{"formula": "(001) rock-salt barium monoselenide surface", "sg": "Fm3̄m", "case": "6.6 Å film", "xc": "PBE+rVV10L", "electron affinity [eV]": 2.16, "observed": "BaSe (cubic, Fm-3m): electron affinity 0.95 eV (298 K)"}
{"formula": "TaNb3N4", "sg": "P-6m2", "case": "O substituting for N (next to 6 Nb), 6.25% O", "xc": "PBEsol", "density of states within about 0.4 eV of the Fermi level [states/eV per atom]": 0.182}
{"formula": "(0001) alpha-cobalt metal surface", "sg": "P6₃/mmc", "case": "7.9 Å film", "xc": "LDA", "work function [eV]": 4.26, "observed": "work function 5.2 eV (single crystal, (0001) face, angle-resolved photoemission)"}
{"formula": "Al₂O₃ (aluminum(III) oxide)", "sg": "Pnnm", "case": "(010)-oriented surface, 9.7 Å film", "xc": "PBE", "theoretical band gap [eV]": 3.18, "observed": "bulk Al2O3 (phase not stated): band gap 8.8 eV (direct)"}
{"formula": "(112̄0) In₂AlAs₂Sb surface", "sg": "P3m1", "case": "8.7 Å film", "xc": "PBEsol", "ionization potential [eV]": 4.94}
{"formula": "AuCd", "case": "thin film exposing the (112̄0) face, about 8 Å thick, with In for the outermost Cd", "xc": "PBEsol", "remark": "doubtful", "density of states within about 0.2 eV of the Fermi level [states/eV per atom]": 0.311}
{"formula": "SiGe3O8", "sg": "C2", "xc": "revPBE+D3(BJ)", "remark": "doubtful: it includes the strain energy of another functional's geometry", "energy of mixing from SiO2 and GeO2 in the P41212 structure [meV/atom]": 5.640}
{"formula": "CuPt-ordered Ga2AsSb", "sg": "R3m", "case": "(11-20) surface, 8.3 Å film", "xc": "PBEsol", "mean distance to the nearest neighbour [Å]": 2.494, "distance between the film's outermost nuclei [Å]": 7.195, "shortest distance between two atoms [Å]": 2.436}
{"formula": "Sc₃AlN₄", "sg": "C2/m", "case": "neutral vacant aluminum site, 32-atom cell, from the pure elements", "xc": "r2SCAN+D3(BJ)", "remark": "doubtful: it includes the strain energy of another functional's geometry", "formation energy [eV]": 8.34}
{"formula": "zinc-blende AlAs", "sg": "F-43m", "xc": "r²SCAN", "volume [Å³ per atom]": 22.9, "observed": "volume 22.67 Å³/atom (diffraction)"}
{"formula": "Pb₂ZrTiO₆ (lead zirconate titanate 50/50)", "sg": "Amm2", "xc": "PBE", "lattice constant a [Å]": 4.027, "lattice constant b [Å]": 8.028, "lattice constant c [Å]": 8.878}
{"formula": "(110) CsCl-type ruthenium monosilicide surface", "case": "10.2 Å film", "xc": "r²SCAN", "work function [eV]": 4.99}
{"formula": "(112̄0) RhPt surface", "sg": "R3̄m", "case": "5.5 Å film", "xc": "RPBE", "density of states within about 0.2 eV of the Fermi level [states/eV per atom]": 1.987}
{"formula": "CsCl-type CsBr", "sg": "Pm-3m", "case": "(110) surface, 18.0 Å film", "xc": "HSE06@PBE", "electron affinity [eV]": 0.97}
{"formula": "delta-GaSe", "sg": "P63mc", "case": "sheet, 2 layers", "xc": "LDA", "mean electron effective mass [electron masses]": 0.13}
{"formula": "Be₂Si₂As₃P", "sg": "Pm", "case": "neutral beryllium on the arsenic site (site 1 of 3), 32-atom cell, from the pure elements", "xc": "PBEsol", "formation energy [eV]": 3.51}
{"formula": "(111) δ-titanium(II) hydride surface", "sg": "Fm3̄m", "case": "23.0 Å film", "xc": "LDA", "density of states within about 0.2 eV of the Fermi level [states/eV per atom]": 0.667}
{"formula": "Co2PdNi", "sg": "R-3m", "case": "(11-20) surface, 6.4 Å film", "xc": "PBEsol", "surface energy [J/m²]": 2.29}
{"formula": "(100) IrCo₂ surface", "sg": "Immm", "case": "3.9 Å film", "xc": "PBEsol", "remark": "doubtful", "density of states within about 0.2 eV of the Fermi level [states/eV per atom]": 2.443}
{"formula": "WZ indium monophosphide", "case": "substitutional germanium impurity at the phosphorus site, 5.56% Ge", "xc": "PBE", "remark": "doubtful", "net spin moment of the cell [μB]": 0.222, "largest spin moment on one atom [μB]": 0.032}
{"formula": "CdI2-type hafnium(IV) sulfide", "xc": "PBE+D3(BJ)", "volume [Å³ per atom]": 21.6}
{"formula": "3C-SiC", "sg": "F-43m", "xc": "rVV10", "theoretical band gap [eV]": 1.58, "observed": "band gap 2.3 eV (β, sphalerite, 298 K)"}
{"formula": "(112̄0) Li₂SbNbO₆ surface", "sg": "R3̄", "case": "10.4 Å film", "xc": "rSCAN", "remark": "doubtful: it includes the strain energy of another functional's geometry", "surface energy [J/m²]": 1.37}
{"formula": "(010) gamma-aluminum trihydride surface", "case": "7.4 Å film", "xc": "PBE", "electron affinity [eV]": 4.01}
{"formula": "NbW₃S₈", "sg": "Pmm2", "case": "substitutional arsenic impurity at the sulfur site (site 3 of 4), 1 in 16", "xc": "PBE+D3(BJ)", "substitution energy [eV]": 2.12}
{"formula": "Ga (elemental gallium)", "case": "thin film exposing the (0001) face, about 12 Å thick, with In for the outermost Ga", "xc": "r2SCAN+D4", "work function [eV]": 4.34}
{"formula": "(112̄0) Li₃LaCSe surface", "sg": "P3m1", "case": "10.1 Å film", "xc": "PBEsol", "theoretical smallest direct gap [eV]": 1.198}
{"formula": "RuO2", "sg": "P42/mnm", "case": "Al substituting for Ru, 1 in 8", "xc": "PET-MAD-S 1.6 (machine-learned potential)", "substitution energy [eV]": -4.32}
{"formula": "LaY", "sg": "R3m", "xc": "PET-OMat-S (machine-learned potential)", "volume [Å³ per atom]": 34.8}
{"formula": "AgAl", "sg": "P6̄m2", "case": "substitutional silicon impurity at the aluminum site, under -0.8% of biaxial strain in the (0001) plane, 12.5% Si", "xc": "LDA", "lattice constant a [Å]": 2.874, "lattice constant c [Å]": 4.355, "mean distance from the doped site to its 12 nearest neighbours [Å]": 2.813, "change in volume per atom [%]": -0.177}
{"formula": "(110) GeSi₃ surface", "sg": "Pmma", "case": "4.1 Å film, hydrogen-capped", "xc": "LDA", "electron affinity [eV]": 3.25}
{"formula": "SnBiSbTe₄", "sg": "R3m", "case": "neutral interstitial tellurium, 28-atom cell", "xc": "rev-vdW-DF2", "theoretical gap between filled and empty levels [eV]": 0.000}